Simulation summary

* KNaTa2S6 (P4/mmm), at 8 GPa: GGA-PBEsol (remark: doubtful) density of states within about 0.2 eV of the Fermi level 0.287 states/eV per atom
* ordered MgS0.25Te0.75 (P-4m2), (001)-plane biaxial strain: +1.5%, cell clamped out of plane: PET-OMat-S (machine-learned potential) lowest optical phonon at the zone centre (negative if imaginary) 47.52 cm⁻¹
* zinc-blende CdS: Stillinger-Weber (force field) volume 24.8 Å³/atom [experiment: volume 24.81 Å³/atom (diffraction)]
* Ta2O5 (Cmmm), -3% [100] uniaxial strain: r²SCAN (remark: doubtful) hole mass (harmonic mean over directions) 2.255 m_e
* TaReS2Se2 (R3m): PBE+D3(BJ) lattice constant a 3.325 Å, lattice constant c 35.23 Å, density 8.705 g/cm³, mean distance to the nearest neighbour 2.468 Å
* LaZnSn (Ima2), -0.8% [010] uniaxial strain: GGA-PBEsol volume 25.0 Å³/atom
* Mo (Im-3m): GGA-PBE bulk modulus 259 GPa [experiment: bulk modulus 273 GPa (bcc)]
* GdRu2Ge2 (I4/mmm), on the lattice of GdRu2Si2: GGA-PBEsol mean distance to the nearest neighbour 2.538 Å, mean distance from the Ge site to its 5 nearest neighbours 2.392 Å
* K7VSb4 (Pmn21): GGA-PBE lattice constant a 10.92 Å, lattice constant b 9.664 Å, lattice constant c 8.831 Å
* KFeHf2O6 (Amm2): SevenNet-l3i5 (machine-learned potential) (remark: without LO-TO splitting) highest zone-center phonon 798 cm-1
* Hf2SnSiO8 (I-4m2), +1.5% biaxial strain in the (001) plane: HSE06@PBE computed band gap 5.07 eV
* vacancy-ordered double perovskite Cs2SnI6: GGA-PBE (remark: without LO-TO splitting) highest zone-center phonon 150 cm-1